[r²SCAN+D3(BJ)] C14H14N4O6 in P-1, +2.4% strain along [010], no Poisson relaxation: mean electron effective mass = 4.93 m_e
[HSE] Au2GaPb2 in Cmc2_1, uniaxial [100] strain of -0.75%: density of states within about 0.2 eV of the Fermi level = 0.248 states/eV per atom
[r²SCAN] WNi2Si3 in Pmc2_1, biaxially strained by +0.75% in the (100) plane: lattice constant a = 3.409 Å, lattice constant b = 8.707 Å, lattice constant c = 5.222 Å, density = 8.260 g/cm³, mean distance to the nearest neighbour = 2.307 Å, shortest distance from W to its first shell of neighbours = 2.499 Å
[r²SCAN] Ca2MgAu2 in Immm: calculated band gap = 0.00 eV
[rVV10] C16H22Br6F2Sb2Sn in P-1: formation energy = -0.27 eV/atom
[HSE12] MnNiAl2 in P4/mmm: density of states within about 0.2 eV of the Fermi level = 0.214 states/eV per atom, spin polarisation near the Fermi level = -12.54 %, largest spin moment on one atom = 4.207 μB
[SCAN] MgCd2ZnTe4 in Pmm2: mean electron effective mass = 0.11 m_e
[TASK] GeI4 in I-42m, under an applied pressure of 6 GPa: hole mass (harmonic mean over directions) = 0.466 m_e
[HSE] Ba3Hf2S7 in I4/mmm, +1.2% shear strain between [110] and [001]: calculated band gap = 1.47 eV
[r²SCAN] CdSc2SnO6 in R3, uniaxial [0001] strain of +0.5%: onset of strong absorption (10 per μm) = 4.481 eV, reflectance at 589 nm = 12.79 %, refractive index at 589 nm = 2.114, extinction coefficient at 589 nm = 0.000, refractive index at 193 nm = 2.495, extinction coefficient at 193 nm = 1.317
[GGA-PBEsol] TlMnBr3 in Pm-3m: volume = 27.9 Å³/atom
[HSE06+D3] AsS in C2/c, at 1.5 GPa: calculated band gap = 2.26 eV; vs observed: AsS (P21/c) at ambient pressure: band gap 2.4 eV (single crystal, photoconductivity threshold)
[r²SCAN] CrAu6In in P4/mmm, without spin polarization: volume = 17.5 Å³/atom
[TM] Hf3S5Te in P3m1: density of states within about 0.2 eV of the Fermi level = 0.203 states/eV per atom
[GGA-PBEsol] CaPbCu4O6 in Pmm2: density of states within about 0.4 eV of the Fermi level = 0.312 states/eV per atom
[PBEsol+D3(BJ)] BiSbP2Te6 in Cm, biaxially strained by -4.5% in the (100) plane: density of states within about 0.2 eV of the Fermi level = 0.059 states/eV per atom